DFT results

SnPtS2Te2 (P2/m), -1.2% strain applied along the [100] axis by HSE06+D3(BJ) (remark: doubtful: the gap is so narrow that the bands may be crossed or inverted) → calculated direct band gap 0.270 eV
TiGeSi2O8 (Immm), under biaxial strain of -1.6% in the (001) plane by HSE06 → calculated bandgap energy 3.55 eV
NaIn3P2Se2 (P-4m2) by HSE06 → heat of formation -0.63 eV atom⁻¹
FrAgHgS2 (I-4m2) by r²SCAN → direction-averaged hole mass m_h (harmonic mean) 0.545 m_e
Ti2PdNiZn2In2 (P-4m2) by PBEsol → calculated bandgap energy 0.00 eV
Mg2ZnN2 (I4/mmm), +2% strain applied along the [100] axis by PBE0-1/3 → calculated bandgap energy 2.54 eV
BaAgSb (P63/mmc) by PBEsol → mass density 6.681 g/cm³, average nearest-neighbor distance ⟨d_NN⟩ 3.045 Å, a-axis lattice constant 4.800 Å, c-axis lattice parameter 9.144 Å, average distance from the Ba site to its 14 nearest neighbors 3.732 Å [experimental value: a = 4.837, c = 9.177 Å (diffraction)]
MnNi7 (Fm-3m) by r²SCAN+rVV10 → average DOS within approximately ±0.2 eV of the Fermi level 0.889 states/eV per atom, spin polarization near E_F -69.07 %, maximum atom-resolved spin moment 3.556 Bohr magnetons
Ni8Sn (I4/mmm), under biaxial strain of +1.5% in the (001) plane by HSE03 (remark: doubtful: it relaxed to a cell whose proportions differ from the given one's by over 8%) → calculated bandgap energy 0.00 eV
ZrTiGe2 (P2/m) by HSE06 → heat of formation -0.59 eV atom⁻¹
TiNbGe4 (F222) by PET-OMAD-S (machine-learned potential) → arithmetic mean of the Voigt and Reuss shear moduli 94.52 GPa, Young's modulus (Voigt–Reuss–Hill average) 228.6 GPa, Poisson's ratio (Hill) 0.209, aggregate compressional wave velocity V_P 5.812 km/s, transverse elastic wave velocity in the polycrystal 3.525 km/s, Debye temperature from elastic wave velocities 463.2 K
KCsMg2As2 (P4mm) by PBEsol (remark: doubtful) → mean electronic dielectric constant ε_∞ 7.166, average lattice thermal conductivity at 300 K 2.261 W m-1 K-1, κ_lat ⊥ c at 300 K 3.074 W m-1 K-1, c-axis phonon thermal conductivity κ_ph at T = 300 K 0.635 W m-1 K-1, average lattice thermal conductivity of the isotopically pure crystal at 300 K 2.287 W m-1 K-1, directionally averaged long-wavelength refractive index 2.677